When Sb2SiO5 (space group P2_1) is calculated with HSEsol, the theoretical E_g^dir is 4.69 eV, the theoretical energy gap including spin-orbit interaction is 4.37 eV, the density is 4.44 g/cm³ and the formation energy with respect to competing phases is 65 meV atom⁻¹.

We ran DFT-HSE06 on Tl4GeS3 (space group P21/m) and found that its theoretical E_g^dir is 1.01 eV.

When Cs16K2Ti4O17 (space group P-1) is calculated with DFT-HSE06, the theoretical E_g^dir is 2.25 eV.

When NaReO3 (space group P21/m) is calculated with DFT-HSE06, the theoretical E_g^dir is 1.05 eV, the density is 7.72 g/cm³ and the formation energy with respect to competing phases is 77 meV atom⁻¹.

We ran DFT-HSE06 on Ba7Bi2Te4 (space group P1) and found that its theoretical E_g^dir is 1.81 eV and its theoretical energy gap including spin-orbit interaction is 1.44 eV.

We ran DFT-HSE06 on NaLa4GaS8 (space group I-4) and found that its theoretical E_g^dir is 1.67 eV.

In experiments on GeAs (monoclinic layered, C2/m), the band gap is 0.8 eV (single crystal, 77 K, scanning tunnelling spectroscopy). We ran DFT-HSE06 on GeAs (space group P-1) and found that its theoretical E_g^dir is 1.89 eV.

We ran DFT-HSE06 on S3O9 (space group R3m) and found that its theoretical E_g^dir is 7.58 eV.

In the lab, ZnS0.5Te0.5 (alloy) shows a band gap of 2.36 eV. When Zn2TeS (space group I-42d) is calculated with DFT-HSE06, the theoretical E_g^dir is 2.58 eV and the theoretical energy gap including spin-orbit interaction is 2.44 eV.

We ran DFT-HSE06 on AlTiTaO6 (space group P4_2nm) and found that its theoretical E_g^dir is 3.67 eV and its theoretical energy gap including spin-orbit interaction is 3.67 eV.

We ran HSE06+D3 on TlGaO2(OH)2 (space group Pnma) and found that its theoretical E_g^dir is 2.52 eV, its theoretical energy gap including spin-orbit interaction is 2.51 eV, its density is 7.45 g/cm³ and its formation energy with respect to competing phases is 34 meV atom⁻¹.

When Ba2CuTa3O10 (space group P4/mmm) is calculated with DFT-HSE06, the theoretical E_g^dir is 2.33 eV.

As measured, Li3VO4 (Pmn21) has an optical gap of 3.87 eV (single crystal, UV-visible transmission edge). When Li3VO4 (space group I-42m) is calculated with r2SCAN+U, the theoretical E_g^dir is 4.56 eV.

In the lab, TiO2 (anatase, I41/amd) shows a smallest direct gap of 3.5 eV. When TiO2 (space group Pbca) is calculated with DFT-r2SCAN, the theoretical E_g^dir is 2.58 eV.

When Lu2TiO5 (space group Cmcm) is calculated with DFT-HSE06, the theoretical E_g^dir is 4.88 eV.

We ran HSE06+D3 on LiCd5InS7 (space group Pm) and found that its theoretical E_g^dir is 2.21 eV, its theoretical energy gap including spin-orbit interaction is 2.20 eV, its density is 4.61 g/cm³ and its formation energy with respect to competing phases is 49 meV atom⁻¹.

When Li3TlTiSe4 (space group Pnma) is calculated with DFT-HSE06, the theoretical E_g^dir is 2.80 eV and the theoretical energy gap including spin-orbit interaction is 2.57 eV.

When NaB4P5 (space group P-4m2) is calculated with DFT-HSE06, the theoretical E_g^dir is 2.55 eV.

When HgZnGe2O6 (space group C2/c) is calculated with DFT-HSE06, the theoretical E_g^dir is 3.21 eV and the theoretical energy gap including spin-orbit interaction is 3.08 eV.

When MgZn2Se3 (space group Cmc2_1) is calculated with HSEsol, the theoretical E_g^dir is 2.82 eV, the theoretical energy gap including spin-orbit interaction is 2.68 eV, the density is 4.61 g/cm³ and the formation energy with respect to competing phases is 18 meV atom⁻¹.

We ran DFT-HSE06 on B6PoO12 (space group R-3) and found that its theoretical E_g^dir is 3.57 eV and its theoretical energy gap including spin-orbit interaction is 3.62 eV.

We ran DFT-HSE06 on BaYbS2 (space group R-3m) and found that its theoretical E_g^dir is 0.86 eV.

When CuVO4 (space group Imma) is calculated with r2SCAN+U, the theoretical E_g^dir is 0.87 eV.

In experiments on DyNbO4 (monoclinic fergusonite, C2/c), the band gap is 4.93 eV (powder, UV-vis diffuse reflectance). We ran DFT-HSE06 on DyNbO4 (space group I4_1/a) (remark: 4f levels left out) and found that its theoretical E_g^dir is 5.62 eV.